Nd2Te5 (space group Cmcm)
functional: r2SCAN+rVV10
volume: 31.1 Å³/atom
observed: volume 30.62 Å³/atom (diffraction)

Ti15CrN16 (space group Im-3m)
functional: r²SCAN
formation energy: -1.86 eV/atom

CrW8 (space group I4/mmm)
functional: GGA-PBEsol
bulk modulus: 316 GPa

HfPd12Sn3 (space group P4/mmm)
functional: r²SCAN
density: 11.78 g/cm³
energy above competing phases: 0 meV/atom
cohesive energy: 4.69 eV/atom
states at Fermi level: 0.20 per eV per atom

CoZr2P (space group P2_1/m)
functional: GGA-PBEsol
volume: 16.2 Å³/atom

Au2La (space group Imma), (011) surface
functional: GGA-PBEsol
work function: 3.23 eV

Cu3Ta4 (space group P6/mmm), (11-22) surface
functional: r²SCAN
surface energy: 2.61 J/m2

TiBiO3Br (space group C2/m)
functional: HSE
calculated least direct gap: 3.49 eV
calculated band gap with spin-orbit coupling: 2.97 eV

CuGeAsS (space group R3m)
functional: HSE
calculated band gap: 0.34 eV

Li16Ta15SbO48 (space group Cm)
functional: r2SCANh
formation energy: -2.77 eV/atom

CdNa2Ge2Se6 (space group Cc)
functional: r2SCAN+rVV10
net magnetic moment: 0.00 μB/atom

MnSi2Se4 (space group R-3m)
functional: r2SCAN+rVV10
formation energy: -0.39 eV/atom

Ni15CrSi24 (space group P3m1)
functional: r²SCAN
bulk modulus: 163 GPa

Sn2PdY (space group Cmcm), (041) surface
functional: r²SCAN
work function: 3.46 eV

Co3FeB4 (space group Pm)
functional: r²SCAN
volume: 7.7 Å³/atom

chalcopyrite ZnGeSb2 (space group I-42d), (110) surface
functional: r²SCAN
ionization energy: 4.74 eV

Cu4PdDy (space group F-43m), (111) surface
functional: r²SCAN
surface energy: 1.55 J/m2

SrNdAlO4 (space group I4mm)
functional: r2SCAN+rVV10
mean electron effective mass: 0.55 m_e

NiEuN (space group Pnma), neutral N-site vacancy
functional: r²SCAN
change of the net moment by a vacancy: 0.98 μB

Zr2Te (space group Pnma)
functional: r²SCAN
bulk modulus: 111 GPa

Ti2TaO6 (space group C2/m)
functional: r2SCAN+U
density: 6.42 g/cm³
energy above competing phases: 48 meV/atom

Rh2Sc3Y2 (space group C2/c)
functional: r²SCAN
shear modulus: 18 GPa
Young's modulus: 51 GPa

Ga4CdSb4S (space group R3m)
functional: HSE
calculated band gap: 0.76 eV

CdHg2Se3 (space group Cc)
functional: r2SCAN+rVV10
density: 7.21 g/cm³
energy above competing phases: 20 meV/atom
cohesive energy: 2.21 eV/atom
states at Fermi level: 0.00 per eV per atom